With hybrid DFT (HSE06), we obtain for Mn3Pd3Pt2Ni2 [No. 99] (remark: doubtful: it relaxed to a cell whose proportions differ from the given one's by over 8%) a ΔH_f of -0.39 eV atom⁻¹.

With MACE-MPA-0 (machine-learned potential), we obtain for orthorhombic CaTiO3 [No. 62] a ΔH_f of -3.30 eV atom⁻¹. In experiments on it, the formation enthalpy is -1661 kJ/mol (298 K, Kubaschewski's thermochemical tables).

Calculations on ordered Mg0.25Zn0.75Co [No. 123] with DFT (PBEsol) yield a ΔH_f of 0.08 eV atom⁻¹.

Calculations on WAl3 [No. 139] with RPA@r2SCAN yield a ΔH_f of -0.11 eV atom⁻¹.

With DFT (PBEsol), we obtain for CaLaCuAsP [No. 8] a ΔH_f of -1.00 eV atom⁻¹.

Calculations on VGa2 [No. 180] with AM05 (remark: doubtful: it includes the strain energy of another functional's geometry) yield a ΔH_f of -0.08 eV atom⁻¹.

With hybrid DFT (HSE06), we obtain for Cd2Hg2SeTe3 [No. 156] a ΔH_f of -0.43 eV atom⁻¹.

Calculations on Nb6Ga2C [No. 139] with optPBE-vdW yield a ΔH_f of -0.23 eV atom⁻¹.

With rev-vdW-DF2, we obtain for TaSn2S4Se2 [No. 12] a ΔH_f of -0.61 eV atom⁻¹.

Calculations on Mo4CoNi3Si4 [No. 6] with MACE-MPA-0 (machine-learned potential) yield a ΔH_f of -0.52 eV atom⁻¹.

With DFT (r2SCAN), we obtain for Zr6InSi [No. 187] a ΔH_f of -0.31 eV atom⁻¹.

Calculations on Al2B3N3P2 [No. 160] with vdW-DF-C09 (remark: doubtful: it includes the strain energy of another functional's geometry) yield a ΔH_f of -0.63 eV atom⁻¹.